| formula | symmetry | case | theory | remark | computed electronic band gap [eV] | experiment |
|---|---|---|---|---|---|---|
| Ga2InN3 | P-3m1, trigonal | - | DFT-LDA | - | 0.20 | - |
| marcasite-type RuSb2 | - | (100) surface, 15.0 Å thick | HSE06 hybrid DFT | doubtful: the step to a band edge, which was taken from another method's bands, may not hold here | 0.00 | bulk RuSb2 (Pnnm): band gap = 0.33 eV (electrical transport) |
| ordered GaTe0.5Se0.5 | P3m1, trigonal | 2D slab, 1 monolayer | HSE06@PBE | - | 1.90 | GaTe0.5Se0.5 (alloy, monoclinic, C2/m): band gap = 1.8 eV (nanostructure, photoluminescence) |
| CrSBr | - | 2D slab | DFT (PBEsol) | - | 0.44 | - |
| ordered GaP0.2As0.8 | R3m, rhombohedral | (11-20) surface, 4.0 Å thick | r2SCAN meta-GGA | - | 1.89 | bulk GaP0.2As0.8 (alloy, F-43m): band gap = 1.62 eV (300 K) |
| Ga2AlP3 | I-4m2, tetragonal | - | DFT (PBEsol) | - | 1.47 | - |
| TiSi2-type TiGe2 | - | (001) surface, 11.0 Å thick | WC | - | 0.00 | bulk TiGe2 (Fddd): band gap = 0 eV (metallic, no gap) |
| BaCl2 | - | (10-10) film, about 14 Å thick, with Br for the outermost Cl | DFT (PBEsol) | - | 4.37 | - |
| AlGaNP | P3m1, trigonal | - | DFT (PBEsol) | - | 0.00 | - |
| AuInTe2 | P3m1, trigonal | - | DFT-LDA | - | 0.00 | - |
| SnPtS4 | - | 2D slab | HSE06 hybrid DFT | - | 2.17 | - |
| BaAgAs | P63/mmc, hexagonal | (11-20) surface, 9.1 Å thick | HSE06+D3(BJ) | - | 0.97 | - |
| cubic SrF2 | Fm-3m | - | HSEsol | - | 8.97 | - |
| Sb2Se2Te | R3m, rhombohedral | - | GLLB-SC | - | 0.45 | - |
| SiO2 | P6222 | - | HSE06@PBE | - | 7.36 | SiO2 (amorphous, fused silica): band gap = 9.0 eV (298 K) |
| PdTa2S3Se3 | Cm, monoclinic | - | PBE+D3(BJ) | - | 0.00 | - |